First-principles data

- hcp Re(11-20) slab (space group P6_3/mmc, no. 194), film thickness 5.5 Å: r²SCAN+SOC DOS within ~0.2 eV of EF 0.932 states/eV per atom
- hexagonal Gd2O3(0001) slab (space group P-3m1, no. 164), film thickness 5.8 Å: DFT-PBEsol (remark: doubtful: it includes the strain energy of another functional's geometry) surface energy γ 0.82 J/m²
- Li2Ga2SiGe (space group P-4m2): DFT (LDA) DOS within ~0.4 eV of EF 0.057 states/eV per atom
- PtPd2Bi3 (space group R-3c, no. 167): PET-OMAD-S (machine-learned potential) bulk modulus B 102 GPa
- Rh2Co4Ni (space group Imm2, no. 44): DFT-PBE net magnetic moment μ 1.15 μB/atom
- Zr2PtNiSn2 (space group R3m, no. 160), Ni(Sn)^× (10-fold site), 24-atom supercell: DFT-PBE calculated maximum bandgap in the neighbourhood of the Fermi energy 0.352 eV, calculated energy gap between occupied and unoccupied states 0.000 eV
- TaW3Mo2 (space group Cm, no. 8): EAM (force field) modulus of rigidity (Hill average) 127.2 GPa, VRH-averaged elastic modulus E 329.8 GPa, ν (Hill average) 0.296
- L12 Fe3Ni (space group Pm-3m), (111) surface, 4.0 Å film: DFT-PBEsol work function Φ 4.91 eV
- ordered Si0.5Sn0.5(1 0 0) slab (space group Pmma, no. 51), 8.3 Å slab, dangling bonds saturated with H: DFT-HSE06 calculated band gap Eg 1.72 eV
- TiPdSi2(0 1 0) slab (space group P2_1/m, no. 11), film thickness 3.5 Å: PET-OMat-S (machine-learned potential) surface energy γ 1.27 J/m²
- HfZrS4 (space group P-1): PBE+D3(BJ) calculated band gap Eg 0.72 eV
- rock salt KH(0 0 1) slab, film thickness 5.6 Å: r²SCAN+D3(BJ) ionization potential (IP) 3.99 eV
- SrLaGe4(11-20) slab (space group P6/mmm, no. 191), film thickness 4.4 Å: DFT (LDA) nearest-neighbor distance averaged over all atoms 2.744 Å, distance between the top and bottom atomic planes of the slab 2.361 Å, minimum nearest-neighbour distance 2.507 Å
- Sb2SSeTe (space group P2_1/m, no. 11), sheet, 1L: PBE+D3(BJ) average electron effective mass 0.14 m₀
- GaAlS3(1 0 0) slab (space group C2/m, no. 12), film thickness 15.1 Å: DFT-PBEsol surface energy γ 0.15 J/m²
- AuZn(10-10) slab (space group P6_3/mmc, no. 194), film thickness 6.8 Å: DFT-PBEsol DOS within ~0.2 eV of EF 0.293 states/eV per atom
- BaZn2Ga2 (space group P4/nmm, no. 129): DFT-PBE lattice parameter a 4.516 Å, c-axis length 11.12 Å, density 5.966 g/cc, nearest-neighbor distance averaged over all atoms 2.832 Å, minimum nearest-neighbour distance 2.659 Å
- InAlO3 (space group Cc, no. 9): DFT-PBEsol cell volume per atom 15.0 Å³/atom
- cassiterite (SnO2), N(O), substituted fraction x = 1/32: DFT-PBEsol substitution energy 4.58 eV
- SnSi2(1 0 0) slab (space group I-4m2, no. 119), 8.2 Å slab, dangling bonds saturated with H: PBE0@PBE conduction band minimum below the vacuum level 3.04 eV
- Ir2NiSi6(1 0 0) slab (space group I4/mmm, no. 139), film thickness 3.9 Å: vdW-DF-cx (remark: doubtful: it includes the strain energy of another functional's geometry) surface energy γ 1.81 J/m²
- GaS (space group R-3m, no. 166), sheet, 3 monolayers: PBE+D4 calculated band gap Eg 1.78 eV [measured: GaS (3-layer polytype, R-3m): band gap = 2.55 eV (film, room-temperature photoluminescence)]
- Ge2Sc2Se5 (space group P-3m1, no. 164), sheet, 1L: rev-vdW-DF2 ionization potential (IP) 6.03 eV
- Cd2ZnSeTe2(11-20) slab (space group P3m1, no. 156), film thickness 8.8 Å: DFT-PBE (remark: doubtful: it includes the strain energy of another functional's geometry) surface energy γ 0.19 J/m²